We ran SCAN on w-BN [P6$_3$mc] and found that its calculated direct band gap is 8.938 eV. In experiments on BN (hexagonal (layered), P63/mmc), the smallest direct gap is 6.42 eV (film, 300 K, photocurrent excitation spectroscopy). When IrSbS [Pca2$_1$] is calculated with PBEsol, the cell volume per atom is 18 A^3/atom. When it is measured, the volume is 18.23 Å³/atom (diffraction). When Ga$_2$SbAs [Pmm2] (+2% biaxial strain in the (001) plane) is calculated with HSE06+D3(BJ) (remark: doubtful: the step to a band edge, which was taken from another method's bands, may not hold here), the calculated electronic band gap is 0.2 eV. In experiments on unstrained GaAs0.5Sb0.5 (alloy, F-43m), the band gap is 0.81 eV. When SnSi$_4$Ge$_5$ [I-4] (-1% uniaxial strain along [100]) is calculated with GFN1-xTB (tight binding), the cell volume per atom is 24 A^3/atom.